Calculations on BaHg2Si2S7 in No. 7 with DFT (PBEsol) yield a volume of 27 A^3/atom. Calculations on TiSiN2O in No. 4 with MACE-MPA-0 (machine-learned potential) yield a volume of 14 A^3/atom. With DFT (PBEsol), we obtain for LaAg2 in Imma a volume of 23 A^3/atom. In the lab, PbZrO3 (Pbam) shows a volume of 14.25 Å³/atom (300 K, diffraction). With DFT-LDA, we obtain for PbZrO3 in P4mm a volume of 14 A^3/atom. With r2SCAN+D3(BJ)-ATM, we obtain for Li5NCl2 in R-3m a volume of 13 A^3/atom. Calculations on MnFeNi6 in No. 123 (-1.5% biaxial strain in the (110) plane) with PET-OMat-S (machine-learned potential) yield a volume of 11 A^3/atom. Calculations on MoCrNi2 in No. 123 (+2.4% biaxial strain in the (001) plane) with PET-MAD-S 1.6 (machine-learned potential) yield a volume of 12 A^3/atom. Calculations on HfZrNbS6 in P3m1 (-1.2% biaxial strain in the (0001) plane) with PBE+D3(BJ) yield a volume of 20 A^3/atom. Calculations on BaSrTi2O6 in P4/mmm with MACE-MPA-0 (machine-learned potential) yield a volume of 13 A^3/atom. With GFN1-xTB (tight binding), we obtain for Al4P3Sb in Amm2 a volume of 22 A^3/atom. With DFT-LDA, we obtain for MoPI in No. 187 (at 1.5 GPa) a volume of 19 A^3/atom. Calculations on ordered Ba0.8Ca0.2ZrO3 in No. 65 with DFT (PBE) yield a volume of 15 A^3/atom.